compound, symmetry, expt., method, V/N [Å³ per atom]
YAlCO, R-3m, -, optB86b-vdW, 13
post-perovskite MgGeO3, "Cmcm, No. 63", "MgGeO3 (C2/c): volume = 10.88 Å³/atom (293 K, diffraction)", MS0, 9